DFT results

Sn3S4Se2 [C2/m], -3% uniaxial strain along [010]; r2SCAN+D3(BJ); lowest optical phonon at the zone centre (negative if imaginary): 52.20 cm⁻¹
MgCaSe2 [P4/mmm]; DFT-r2SCAN; highest zone-centre vibration of the computed cell: 245.1 cm⁻¹; energy of mixing from MgSe and CaSe in the Fm-3m structure: 69.97 meV/atom
β-HfBaP2O8, (0001) biaxial strain, ε = -1.5%; revPBE0; theoretical band gap: 7.16 eV
ordered Sc0.5In0.5N [P-3m1]; DFT-r2SCAN; hole mass (harmonic mean over directions): 0.426 m_e; shear modulus (Hill average): 128.3 GPa; Young's modulus (Hill average): 316.9 GPa; elastic constant C11: 392.2 GPa; elastic constant C12: 111.4 GPa
GaIrRuCa2Si [Pmm2]; PET-MAD-S 1.6 (machine-learned potential); shear modulus (Hill average): 22.73 GPa; Young's modulus (Hill average): 53.72 GPa; Poisson's ratio (Hill average): 0.182; longitudinal speed of sound in a polycrystal: 3.064 km/s; transverse speed of sound in a polycrystal: 1.911 km/s; elastic Debye temperature: 227.4 K
AgCuAl6 [P4/mmm]; PET-MAD-S 1.6 (machine-learned potential); lowest optical phonon at the zone centre (negative if imaginary): 95.08 cm⁻¹
NaBeAs [P63/mmc]; DFT-r2SCAN; static dielectric constant: 10.9
galena (lead(II) sulfide); DFT (LDA) (remark: without LO-TO splitting); highest zone-center phonon frequency: 80 cm⁻¹ [lab value: highest zone-centre phonon = 65 cm⁻¹ (at 300 K)]
Ruddlesden-Popper barium orthostannate [I4/mmm], applied [001]–[100] shear of +3%; DFT-r2SCAN; theoretical smallest direct gap: 3.787 eV
MoMg3P4 [Pmn2_1], +1% [100] uniaxial strain; TM; theoretical smallest direct gap: 1.062 eV
CuPd2In [Fm-3m]; TPSS; theoretical band gap: 0.00 eV
ordered BeCdSe0.5Te1.5 [Amm2]; PET-MAD-S 1.6 (machine-learned potential); bulk modulus: 50 GPa
Zn2HgS3 [P6_3mc]; DFT (LDA); hole mass (harmonic mean over directions): 0.291 m_e
Bi2STeCl2 [P3m1], uniaxial ε_[0001] = +2%, ε⊥ = 0; HSE06+D3 (remark: without LO-TO splitting); highest zone-center phonon frequency: 252 cm⁻¹
aluminum [Cmcm]; CHGNet 0.3.0 (machine-learned potential); volume: 17.8 Å³ per atom [lab value: Al (Fm-3m): volume = 16.60 Å³/atom (diffraction)]
Ca5VO6 [C2/m]; AM05 (remark: not the ground state); largest spin moment on one atom: 2.421 μB
Pt2MnMg [Pmmm], +2.25% [110] uniaxial strain; DFT-r2SCAN; density of states within about 0.4 eV of the Fermi level: 0.274 states/eV per atom; highest zone-centre vibration of the computed cell: 300.1 cm⁻¹; largest spin moment on one atom: 4.222 μB; uniaxial stress, positive in tension: 3.020 GPa
rhombohedral boron nitride, +2% [11-20] uniaxial strain; DFT (LDA); volume: 8.6 Å³ per atom [lab value: unstrained BN (F-43m): volume = 5.91 Å³/atom (diffraction)]
MgCdO2 [R3m], at 8 GPa; DFT (LDA); lowest optical phonon at the zone centre (negative if imaginary): 63.42 cm⁻¹
AlNaSiSe4 [I-4]; DFT-PBEsol; hole mass (harmonic mean over directions): 1.113 m_e; shear modulus (Hill average): 11.83 GPa; Young's modulus (Hill average): 30.26 GPa; elastic constant C11: 47.53 GPa; elastic constant C12: 10.67 GPa
Cs3LaY2S6 [Cm], on the lattice of Cs3LaSc2S6; DFT-r2SCAN; theoretical band gap: 2.64 eV
Sb2Se2Te [R-3m], at 6 GPa; rev-vdW-DF2 (remark: without LO-TO splitting); highest zone-center phonon frequency: 205 cm⁻¹
BaCoS2O8 [C2/m]; DFT-HSE06 (remark: without LO-TO splitting); highest zone-center phonon frequency: 1253 cm⁻¹
GaB2As2Sb [P3m1]; DFT (LDA); volume: 17.5 Å³ per atom